Calculated properties

[DFT-LDA] 15R-zinc sulfide: calculated Eg (direct) = 1.907 eV; vs measured: ZnS (zincblende, F-43m): band gap 3.68 eV (300 K)
[PBEsol+D3(BJ)] CsLaTe2 (space group R3m), uniaxial strain ∥ [11-20]: -2.4%: calculated Eg (direct) = 1.821 eV
[HSE06 hybrid DFT] ordered In0.5Al0.5P0.5As0.5 (space group R3m), at 1 GPa: calculated Eg (direct) = 2.139 eV
[DFT (PBEsol)] Sr2SeTe (space group R3m): calculated Eg (direct) = 2.230 eV
[HSE06 hybrid DFT] ordered Hg0.25Zn0.75S0.75Se0.25 (space group P3m1): calculated Eg (direct) = 1.890 eV
[HSE06 hybrid DFT] ordered Sr0.5Ca0.5S (space group R-3m): calculated Eg (direct) = 4.125 eV
[HSE06 hybrid DFT] ordered Ge0.5Si2Sn0.5C2 (space group I-4): calculated Eg (direct) = 1.875 eV
[vdW-DF-cx] MgAg2SiSe4 (space group I-42m): calculated Eg (direct) = 0.809 eV
[sX-LDA] AlB2N2P (space group I-4m2): calculated Eg (direct) = 1.938 eV
[TASK] Cu2GaBS4 (space group I-4), uniaxial strain ∥ [100]: +4.5%: calculated Eg (direct) = 2.520 eV
[v2-sregTM] half-Heusler TiIrSb, uniaxial strain ∥ [110]: -1.2%: calculated Eg (direct) = 1.749 eV; vs measured: unstrained TiIrSb (F-43m): smallest direct gap 2.4 eV (powder, diffuse reflectance)
[MN12-SX] Al2PSbO8 (space group Cmmm): calculated Eg (direct) = 4.661 eV
[HISS] Zn6S5Te (space group Cm): calculated Eg (direct) = 2.272 eV
[DD-RSH-CAM] Ba2HfSe4 (space group I4/mmm), +1% biaxial strain in the (001) plane: calculated Eg (direct) = 1.625 eV
[HSE06 hybrid DFT] α-tin monosulfide (space group Pnma), -2.25% axial strain along [010] at fixed cross-section: calculated Eg (direct) = 1.561 eV, strain energy Es = 3.219 meV/atom, uniaxial stress (+ tensile, − compressive) = -1.856 GPa; vs measured: unstrained SnS (orthorhombic, Pnma): smallest direct gap 1.3 eV (approximate)
[HSE06 hybrid DFT] ordered NaCl0.5Br0.5 (space group P4/mmm): calculated Eg (direct) = 5.822 eV
[MN15-L] MgSn2S3 (space group I4/mmm): calculated Eg (direct) = 0.833 eV
[GW (G0W0 from r2SCAN)] tristrontium aluminate (Sr3Al2O6) (space group I4/mmm): calculated Eg (direct) = 4.133 eV; vs measured: Sr3Al2O6 (Pa-3): band gap 6.3 eV
[DFT-LDA] CaCdAl8O14 (space group C2), uniaxial strain ∥ [010]: +0.75%: calculated Eg (direct) = 3.290 eV
[HSE06 hybrid DFT] Ga4BAs5 (space group R3m), uniaxial strain ∥ [11-20]: -1%: calculated Eg (direct) = 0.613 eV, strain energy Es = 0.880 meV/atom, uniaxial stress (+ tensile, − compressive) = -1.345 GPa
[r2SCAN meta-GGA] KCuH2 (space group I-42d): calculated Eg (direct) = 2.672 eV
[HISS+SOC] Pb3SnSeTe3 (space group P4/mmm), +2% biaxial strain parallel to (001): calculated Eg (direct) = 0.380 eV, strain energy Es = 9.954 meV/atom, mean in-plane stress σ∥ (positive = tensile) = 2.307 GPa
[HSE06 hybrid DFT] silver lanthanum molybdate (LaAgMo2O8) (space group I-4), under biaxial strain of +3% in the (001) plane, other dimensions fixed: calculated Eg (direct) = 4.248 eV
[r2SCAN meta-GGA] AgBSe2 (space group I-42d): calculated Eg (direct) = 2.144 eV